First-principles data

omega-titanium (+1.2% shear strain between [11-20] and [1-100]) was studied in rVV10, where its calculated band gap Eg equals 0.00 eV. Experiment gives unstrained Ti (hexagonal) a band gap of 0 eV (a metal, no gap). Within HSE06, Ruddlesden–Popper SRO327 (space group I4/mmm) (-1% biaxial strain in the (110) plane) is found to have a calculated band gap Eg of 0.00 eV. lanthanum orthoferrite (space group Imma) (+1.6% biaxial strain in the (001) plane, other dimensions held) was studied in HSE06 (remark: doubtful), where its calculated band gap Eg equals 1.93 eV. Bi3GaS3Te3 (space group Pm) (+2.4% biaxial strain in the (001) plane, other dimensions held) was studied in evGW0@r²SCAN, where its calculated band gap Eg equals 1.21 eV. Within HSE06, AuLu2Mg3Pd2Y (space group Amm2) is found to have a calculated band gap Eg of 0.00 eV. CoGdPb5 (space group P4/mmm) (+2% biaxial strain in the (001) plane) was studied in PBEsol+DMFT (remark: 4f levels left out), where its calculated band gap Eg equals 0.00 eV. Within HSE06, Al3AuO6 (space group P-1) (at 4 GPa) is found to have a calculated band gap Eg of 3.52 eV. Within HSE06, VRh (space group P4/mmm) is found to have a calculated band gap Eg of 0.00 eV. Within HSE06@PBE, LaSeF (space group P63/mmc) (+1% biaxial strain in the (0001) plane) is found to have a calculated band gap Eg of 2.77 eV. As measured, unstrained LaSeF (P63/mmc) has a band gap of 2.81 eV (powder, diffuse reflectance). Within HSE06, MgCd4O5 (space group I4/m) (+1% uniaxial strain along [100]) is found to have a calculated band gap Eg of 1.25 eV. HfS10Ti4 (space group P-3m1) (+3% biaxial strain in the (0001) plane, other dimensions held) was studied in HSE06+D3(BJ), where its calculated band gap Eg equals 0.98 eV. F6IrSn (space group R-3) (on the lattice of PbIrF6) was studied in HSE06 (remark: doubtful), where its calculated band gap Eg equals 0.44 eV. Within HSE06, Mg2N3P (space group Cmce) is found to have a calculated band gap Eg of 4.58 eV. In experiments on Mg2N3P (Cmc21), the optical gap is 5.0 eV (at an unstated temperature, by diffuse reflectance spectroscopy). W3MoO12 (space group Pmm2) (+1% biaxial strain in the (010) plane) was studied in HSE06@PBE, where its calculated band gap Eg equals 1.98 eV. Pb4Se5Zn (space group R-3m) was studied in HSE06, where its calculated band gap Eg equals 0.55 eV. AsMnORh (space group Pmmn) (spins parallel) was studied in WC, where its calculated band gap Eg equals 0.00 eV.